Calculated properties

## rhombohedral LaAlO₃ [#167]
PBE results
ρ: 6.395 g/cm3
mean nearest-neighbour distance: 2.034 Å
unit-cell edge length a: 5.404 Å
length of lattice vector c: 13.18 Å
average distance from the Al site to its 6 nearest neighbors: 1.919 Å
measured: density 6.51 g/cm³ (rhombohedral perovskite), a = 3.78 Å (perovskite)

## HfVAlC [#156], P3m1-type order, 50% pairs of dissimilar atoms
vdW-DF-cx results
density of electronic states g(E) within roughly 0.4 eV on either side of the Fermi level: 0.513 states/eV per atom

## SnO, sheet, +4% uniaxial strain along a shortest lattice vector
PET-OMAD-S (machine-learned potential) results
ΔE vs. the undeformed cell: 0.198 meV/atom
uniaxial membrane stress (negative in compression): 0.095 N/m

## RbKLu₂S₄ [#12]
HSE06 results
calculated direct band gap: 3.438 eV

## In₂GaAlO₆ [#146], (0001) plane strained biaxially by +1.6%, remaining dimensions unchanged
PBE results
ΔE vs. the undeformed cell: 7.527 meV/atom
mean in-plane normal stress in the tension-positive convention: 6.889 GPa

## Cs₂Pb₂Cl₃Br₃ [#8]
r2SCAN results
V/N: 38.9 Å^3/atom

## LaLuAl₂O₆ [#121], 3 GPa
PBE results
(V − V0)/V0: -1.518 %

## Li2AgBi [Fm-3m]
PBE results
V/N: 19.1 Å^3/atom
measured: Li2AgBi (F-43m): volume 19.10 Å³/atom (diffraction)

## Si₂C [#156], 6 GPa
PBE results
density of electronic states g(E) within roughly 0.4 eV on either side of the Fermi level: 0.150 states/eV per atom

## In2SeS, sheet
PBE+D3 results
remark: doubtful
electron affinity (EA): 4.59 eV

## AlN [F-43m]
PBEsol results
B0: 192 GPa
measured: AlN (wurtzite, P63mc): bulk modulus 202 GPa

## Pt₆InBi [#123]
LDA results
density of electronic states g(E) within roughly 0.2 eV on either side of the Fermi level: 0.431 states/eV per atom

## RbAgCl₂ [#164], same cell size and shape as RbAgBr₂
PBE results
calculated direct band gap: 2.447 eV

## GaTe, two-dimensional structure, in-plane εxx = εyy = +1.5%
r2SCAN results
electron affinity (EA): 3.77 eV

## Pd₂Ag₇Cu₃Sn₄ [#6]
PET-OMat-S (machine-learned potential) results
remark: without LO-TO splitting
maximum zone-center phonon frequency (no LO-TO splitting): 170 cm^-1

## Li₂AgF₄ [#65]
r2SCAN results
remark: doubtful: it includes the strain energy of another functional's geometry
formation energy: -2.27 eV/atom

## CuInO₂ [#33]
LDA results
remark: doubtful: it includes the strain energy of another functional's geometry
ΔE (vs. P4mm phase): -131.5 meV/atom

## Ta2NbCN2 [Pm], +0.75% uniaxial strain along [010]
PBEsol results
density of electronic states g(E) within roughly 0.2 eV on either side of the Fermi level: 0.221 states/eV per atom

## CdMg₅O₆ [#156], 8 GPa
HSE06@PBE results
calculated energy gap: 2.65 eV

## CsLiZnF₄ [#123], 2 GPa
mBJ results
calculated energy gap: 6.71 eV

## InBP2 [R3m]
PBE results
V/N: 18.5 Å^3/atom

## CoPtNi₆Si₄ [#6], [010] axis strained uniaxially by +1.6%
PBE results
calculated energy gap: 0.00 eV

## CdBe₃S₃Se [#156]
PET-MAD-S 1.6+D3(BJ) (machine-learned potential) results
B0: 79 GPa

## Sb₃V₃N₈ [#6]
PET-OMAD-S (machine-learned potential) results
V/N: 16.0 Å^3/atom